alpha-SnS (Pnma), +1.2% biaxial strain in the (010) plane
functional: vdW-DF-cx
remark: doubtful: it relaxed to a cell whose proportions differ from the given one's by over 8%
V/N: 24 Å³ per atom
measured: unstrained SnS (Pnma): volume = 24.54 Å³/atom (diffraction)

InAl2NP2 (No. 119)
functional: DFT-r2SCAN
V/N: 18 Å³ per atom

YLu2F3Br6 (No. 12)
functional: PET-MAD-S 1.6+D3(BJ) (machine-learned potential)
V/N: 27 Å³ per atom

Hf2Cr3Mn (No. 166), uniaxial strain ε = +3.6% along [11-20]
functional: DFT-PBEsol
V/N: 14 Å³ per atom

BaZn3Ga (I4mm)
functional: OFR2
V/N: 21 Å³ per atom

Sr2Cu (No. 225)
functional: TM
V/N: 36 Å³ per atom

LuGeTe3 (No. 162)
functional: SevenNet-0+D3(BJ) (machine-learned potential)
V/N: 31 Å³ per atom

KLaSe2 (No. 166)
functional: DFT-PBEsol
V/N: 31 Å³ per atom

PdInBi (No. 186)
functional: MS-B86bl
V/N: 24 Å³ per atom

half-Heusler NbFeBi (No. 216)
functional: DFT-r2SCAN
V/N: 18 Å³ per atom

Cd4MgS5 (No. 160)
functional: PET-OMat-S (machine-learned potential)
V/N: 26 Å³ per atom

La2Y2PSbBi2 (No. 10), (100) biaxial strain, ε = +1.2%
functional: DFT (LDA)
V/N: 30 Å³ per atom